Calculations on AgBr [F-43m] (+1.5% biaxial strain in the (001) plane, other dimensions held) with DFT-LDA yield a hole effective mass mh* harmonically averaged over directions of 0.516 m0. Experimentally, unstrained AgBr (Fm-3m) has a hole mass of 1.71 m_e (single crystal, polaron mass; one of two values from band anisotropy, cyclotron resonance). With DFT (PBE), we obtain for WSi3O8 [Pmm2] an electronic density of states near the Fermi level (within about 0.4 eV) of 0.221 states/eV per atom. Calculations on cubic perovskite PbSnO3 with DFT (PBE) (remark: doubtful) yield a calculated density of 8.811 g/cm3, an avg. NN distance rNN of 2.236 angstrom and a mean distance d_avg of the 6 nearest atoms from the Sn site of 2.065 angstrom. As measured, PbSnO3 (phase not stated) has a density of 8.1 g/cm³. Calculations on ordered Ge0.875Si0.125 [P3m1, No. 156] with DFT (PBEsol) (remark: doubtful: the gap is so narrow that the bands may be crossed or inverted) yield a calculated smallest valence-to-conduction band gap at the same k-point of 0.018 eV. Calculations on Fe3Co3Si2 [R3m] with DFT (PBEsol) (remark: doubtful) yield an electronic density of states near the Fermi level (within about 0.2 eV) of 0.443 states/eV per atom and a spin polarisation near the Fermi level of -1.40 %. Calculations on WMo3S8 [Pmm2] with DFT-LDA (remark: doubtful: it includes the strain energy of another functional's geometry) yield a formation energy per atom of -1.1 eV atom⁻¹. With PBE+U, we obtain for Cr2 K4 O7 Rb2 [P21/c, No. 14] a formation energy per atom of -1.9 eV atom⁻¹. With DFT (PBE), we obtain for a sheet of MoSe2 (on the lattice of MoS2) a lowest optical-branch frequency at the BZ center (negative for an imaginary mode) of 165.3 1/cm. Calculations on YPtSb [F-43m] with hybrid DFT (HSE06) yield a calculated band gap of 0.7 eV. In experiments on it, the band gap is 0.16 eV (high-temperature resistivity). With GFN1-xTB (tight binding), we obtain for ordered Ge0.1875Si0.8125 [Pm, No. 6] (ε_biax = +1.5% in the (001) plane, all other strains zero) a calculated band gap of 0.4 eV. Calculations on Al3Ta3N8 [P-6] (at 5 GPa) with DFT-LDA yield an a of 8.148 angstrom, a lattice parameter c of 3.232 angstrom, a calculated density of 6.577 g/cm3, an avg. NN distance rNN of 1.851 angstrom, a minimum distance from Ta to its nearest neighbors of 1.868 angstrom and a longest Ta bond length in the first coordination shell of 1.966 angstrom. Calculations on RuNiCu2 [P4/mmm] with DFT (PBEsol) yield a formation energy per atom of 0.3 eV atom⁻¹.